Crystal & Space group & System & Functional & Mean atomic volume [Å³ per atom] & experimental value \\
\hline
SrAuAs & P6̄m2 & under biaxial strain of +0.8% in the (0001) plane & PET-OMat-S (machine-learned potential) & 25.8 & - \\
PtPd₂Tl & P4/mmm & - & LDA & 15.8 & - \\
AuSi₄ & Ccce & - & r2SCAN & 16.3 & - \\
Cu₂AuTe₆ & P3̄1m & - & PBEsol & 23.7 & - \\
HfMo₃C₂N₂ & C2/m & - & r2SCAN & 10.8 & - \\
FeCu₇ & I4/mmm & - & EAM (force field) & 11.9 & - \\
C₄H₁₂F₄O₂Se₂Sn₂ & P1̄ & at 8 GPa & MACE-MPA-0+D3(BJ) (machine-learned potential) & 9.7 & - \\
Ga3NAs2 & P3m1 & - & r2SCAN & 18.8 & - \\
Ca8Zn6AlCd & Cmmm & - & PET-OMat-S (machine-learned potential) & 25.6 & - \\
Rh₆PdCu & C2/m & - & PET-OMat-S (machine-learned potential) & 13.9 & - \\
Cu₄NiSi₂S₇ & C2 & at 3 GPa & r2SCAN & 16.8 & Cu4NiSi2S7 (C2) at ambient pressure: volume = 17.69 Å³/atom (diffraction) \\
C₆H₆S₆ & P2₁/c & +1.6% axial strain in the [010] direction & r2SCAN+D3(BJ) & 13.3 & unstrained C6H6S6 (P21/c): volume = 14.51 Å³/atom (293 K, diffraction) \\
ZrTi3O8 & Pm & +2.4% uniaxial strain along [010] & SG4 & 12.3 & - \\
YLuMg2P2O2 & P2/m & - & PBEsol & 17.0 & - \\
Pt2S3Te & P3m1 & - & rev-vdW-DF2 & 20.2 & - \\
Hf₂S₂SeTe & Cm & Cm ordering, 50% unlike pairs & r2SCAN+rVV10 & 25.6 & - \\